Computed values

Q: What does r²SCAN give for monoclinic Ca₂Cu₇Al₃ (#10) (face: (0 0 1))?
A: The surface energy of the lowest termination of (001) is 0.87 J/m².

Task: estimate the r²SCAN result for the (0 2 1) facet of orthorhombic ThAuAl₂ (#63).
Answer: work function 3.18 eV

Q: What does r²SCAN give for the (3 3 1) facet of cubic Co₂GaGe (#225)?
A: The surface energy is 1.36 J/m².

Task: estimate the r²SCAN result for orthorhombic NiVTe₂ (#53) (remark: another defect is cheaper).
Answer: energy of the cheapest swap of two unlike atoms 1.42 eV

Task: estimate the r²SCAN result for shimazakiite-4O (calcium pyroborate).
Answer: calculated band gap 5.40 eV

Q: What does r²SCAN give for orthorhombic Zr₃ZnS (#63)?
A: The net moment is 0.00 μB per atom.

Q: What does r2SCAN+U+rVV10 give for double perovskite barium nickel tungstate?
A: The volume is 13.1 Å³ per atom.
In experiments on Ba2NiWO6 (Fm-3m), the volume is 13.12 Å³/atom (diffraction).

Task: estimate the r2SCAN+U+rVV10 result for the (2-1-11) facet of trigonal CsMo₃Cl₇ (#163).
Answer: surface energy 0.24 J/m²

Q: What does r²SCAN give for orthorhombic Sr₃Ni₄Ge₄ (#71)?
A: The calculated band gap is 0.00 eV.

Q: What does HSE give for tetragonal Li₂SrSnTe₄ (#121)?
A: The calculated least direct gap is 1.15 eV and the calculated band gap with spin-orbit coupling is 1.14 eV.

Q: What does G₀W₀@r2SCAN give for orthorhombic SrGaH₅ (#62)?
A: The calculated band gap by G0W0 is 5.77 eV.

Task: estimate the r²SCAN result for orthorhombic Mn₃Co₃Ga₂ (#47).
Answer: density 7.84 g/cm³, energy above competing phases 42 meV/atom, cohesive energy 3.90 eV/atom and states at Fermi level 0.55 per eV per atom

Q: What does r²SCAN give for antifluorite sodium oxide?
A: The density is 2.48 g/cm³, the energy above competing phases is -383 meV/atom and the cohesive energy is 3.02 eV/atom.
Experimentally, Na2O (Fm-3m) has a density of 2.395 g/cm³ and a cohesive energy of 3.03 eV per atom (heats of formation).

Task: estimate the r²SCAN result for the (1 1 0) facet of monoclinic Ca₈Mg₈GeO₄(AsO₄)₇F₈ (#5) (remark: may be polar).
Answer: surface energy 1.03 J/m²

Q: What does r2SCAN+rVV10 give for the (1 0 1) facet of tetragonal cesium hydrosulfide (CsSH) (#87)?
A: The surface energy is 0.26 J/m².

Q: What does GGA-PBEsol give for rhombohedral Mg₅Ta₃N₈ (#166)?
A: The mean surface energy of the equilibrium shape is 1.28 J/m², the share of the equilibrium shape on its main form of face is 100 %, the flatness of the equilibrium shape is 1, the elongation of the equilibrium shape is 1.01, the sphericity of the equilibrium shape is 0.81 and the formation energy of a 5 nm particle is -1.080 eV per atom.

Q: What does the study of adsorption in HSE06 (starting from r2SCAN's structures) give for the (221) surface of Ni5Be3 (Cmmm)?
A: The adsorption energy of H by HSE06 is -1.01 eV, the adsorption energy of CH3 by HSE06 is 0.05 eV and the adsorption energy of H less that of CH3 by HSE06 is -1.07 eV.

Task: estimate the B3LYP result for Cu2SnS3 (Cc).
Answer: calculated band gap 0.90 eV

Task: estimate the r²SCAN result for hexagonal Zr₃₆Ge₁₇BiN₁₈ (#187).
Answer: net moment 0.00 μB per atom

Q: What does r²SCAN give for hexagonal Hf₅CSb₃ (#193)?
A: The volume is 19.2 Å³ per atom.

Task: estimate the r²SCAN result for tetragonal Cs₃Ca₂F₇ (#139).
Answer: net moment 0.00 μB per atom

Q: What does r²SCAN give for the (101) surface of W2Si (Fddd)?
A: The surface energy is 2.61 J/m².

Q: What does r2SCAN+rVV10 give for the (1 0 0) facet of cubic ordered Mg₀.₂₅Hg₀.₇₅Se (#215)?
A: The ionization potential is 5.83 eV.

Q: What does r²SCAN give for tetragonal La₉Al₃N₂ (#123)?
A: The energy of formation is -0.68 eV per atom.